Computed values

With r2SCAN meta-GGA, we obtain for AgAlMg (Pnma) a bulk modulus B0 of 70 GPa.
With r2SCAN+rVV10, we obtain for C8H10N2OS (P-1) an energy above the convex hull of 181 meV atom⁻¹, a cohesive energy of 4.72 eV per atom and a ρ of 1.44 g/cm^3.
With r2SCAN meta-GGA, we obtain for VPt6Sb (P4/mmm) a 400–700 nm absorption cross section per volume of a sphere in water in the small-particle limit of 8.9 μm²/μm³ and a 700–1350 nm absorption cross section per volume of a sphere in water in the small-particle limit of 3.6 μm²/μm³.
Calculations on S4Se2Ta2V (R3m) with r2SCAN+rVV10 yield an EFG Vzz (V) of -5.42 ×10²¹ V/m², an EFG asymmetry (V) of 0.00, a V quadrupolar coupling magnitude of 6.82 MHz and a highest nuclear quadrupole resonance frequency of vanadium of 1.46 MHz.
With r2SCAN meta-GGA, we obtain for CrS2Tl (R3m) an average volume per atom of 21 Å3/atom. In the lab, CrS2Tl (R3m) shows a volume of 19.80 Å³/atom (diffraction).
Calculations on ErRb2S4Sm (P2/m) with r2SCAN+rVV10 yield an a-axis hole effective mass of 0.63 m0, a b-axis hole mass mh,b of 0.63 m0 and an effective hole mass along the ab-plane normal of 4.1 m0.
Calculations on AgAl3Y4 (P4/mmm) with r2SCAN meta-GGA (remark: metallic, and in good metals electrons carry most of the heat) yield a B/G ratio of 2.11, a longitudinal sound velocity of 4.78 km/s, a shear wave velocity of 2.57 km/s, a mean sound speed of 2.87 km/s, a Debye temperature (ΘD) of 298 K and a κ_min of 0.67 W m-1 K-1.
With r2SCAN+rVV10, we obtain for C15H13ClN4O2 (P-1) an average Bader volume per C atom of 9.4 Å³, an average Bader volume per H atom of 5.2 Å³, an average Bader volume per O atom of 15.7 Å³, an average Bader volume per N atom of 18.3 Å³ and an average Bader volume per Cl atom of 30.9 Å³.